Calculated properties

crystal  space group  system  functional  remark  result  experiment
MgHgS2  C2/c  -  DFT (r2SCAN)  without LO-TO splitting  highest Γ-point phonon frequency 395 1/cm  -
Fe6GaSn  P-6m2  on the lattice of Fe6GaGe  DFT-PBEsol  -  density of electronic states g(E) within roughly 0.2 eV on either side of the Fermi level 0.624 states/eV per atom; spin polarization around the Fermi energy -12.33 %; highest spin magnetic moment among all atomic sites 2.071 Bohr magnetons  -
C7H6N2O8  C2  -  r2SCAN+D3(BJ)  -  cell volume per atom 10 Å3/atom  volume = 10.34 Å³/atom (293 K, diffraction)
Mg2HgSe2Te  Cm  -  optPBE-vdW  -  calculated minimum direct band gap 0.972 eV  -
MnAu6Ag2  C2/m  +1.2% biaxial strain in the (100) plane  DFT-PBEsol  -  cell volume per atom 17 Å3/atom  -
Mg2LaAs2  P-3m1  +1.5% biaxial strain in the (0001) plane  DFT (r2SCAN)  -  density of electronic states g(E) within roughly 0.2 eV on either side of the Fermi level 0.378 states/eV per atom; strain energy 3.687 meV per atom; avg. in-plane stress (+ = tension) 1.697 GPa  -
SnTiS3Te  P3m1  -  r2SCAN+rVV10  -  heat of formation -0.8 eV atom⁻¹  -
Pd5ZnSb  P4/mmm  -  DFT-PBEsol  -  heat of formation -0.4 eV atom⁻¹  -
LiCu4In  F-43m  -  r2SCAN-L  doubtful: it includes the strain energy of another functional's geometry  heat of formation -0.1 eV atom⁻¹  -
VZr2Pt2S10  P-3m1  -  DFT (LDA)  -  magnetic moment per atom 0.1 μB/atom  -
GaAlAsBi  Pmn21  -  SCAN  -  density of electronic states g(E) within roughly 0.2 eV on either side of the Fermi level 0.025 states/eV per atom  -
Li3TaS3Te  R3m  -  hybrid DFT (HSE06)  doubtful  conduction-band effective mass 1.69 m0  -
BaPtCdGa2  I-4m2  -0.75% strain applied along the [110] axis  SCAN  -  density of electronic states g(E) within roughly 0.2 eV on either side of the Fermi level 0.605 states/eV per atom  -
bcc SF6  Im-3m  at 6 GPa  G0W0+BSE  -  binding energy E_b of the lowest-energy direct exciton 4.100 eV; first bright exciton energy E_X 11.06 eV; index of refraction at 589 nm (excitons included) 1.372  -
RuAl3  P63/mmc  -  DFT (r2SCAN)  -  density of electronic states g(E) within roughly 0.2 eV on either side of the Fermi level 0.243 states/eV per atom  -
AgCuAuI2Br2  Aem2  -  GFN1-xTB (tight binding)  doubtful: it relaxed to a cell whose proportions differ from the given one's by over 8%  cell volume per atom 32 Å3/atom  -
PbCd2Se2Te  P3m1  lattice parameters set to PbMg2Se2Te values  DFT (r2SCAN)  -  average nearest-neighbor distance 2.874 Å; average of the 6 shortest interatomic distances from the Cd site 2.864 Å  -
niobium(II) sulfide  P-6m2  -1% isotropic strain within the (10-10) plane  r2SCAN+rVV10+SOC  -  density of electronic states g(E) within roughly 0.2 eV on either side of the Fermi level 0.581 states/eV per atom; Fermi velocity averaged over the Fermi surface 5.898 10⁵ m/s; strain energy 3.786 meV per atom; avg. in-plane stress (+ = tension) -3.917 GPa  -
VMoSi3C5  P3m1  -  hybrid DFT (HSE06)  -  density of electronic states g(E) within roughly 0.2 eV on either side of the Fermi level 0.191 states/eV per atom  -
UCd2O5  C2/c  +1% isotropic strain within the (001) plane  DFT-PBEsol  without LO-TO splitting  highest Γ-point phonon frequency 701 1/cm  -
ZrTaGa4  P6/mmm  -  DFT (r2SCAN)  -  heat of formation -0.2 eV atom⁻¹  -
Zr4HfTaMo2C8  C2/m  -2% isotropic strain within the (001) plane  DFT (r2SCAN)  -  density of electronic states g(E) within roughly 0.4 eV on either side of the Fermi level 0.311 states/eV per atom; strain energy 17.68 meV per atom; avg. in-plane stress (+ = tension) -12.07 GPa  -
Sc3CuSiSe7  P63  -  N12  -  orientationally averaged effective hole mass (harmonic average) 0.541 m0  -
Sc3Cu2Ag3  P-62m  -  SevenNet-l3i5 (machine-learned potential)  -  cell volume per atom 19 Å3/atom  -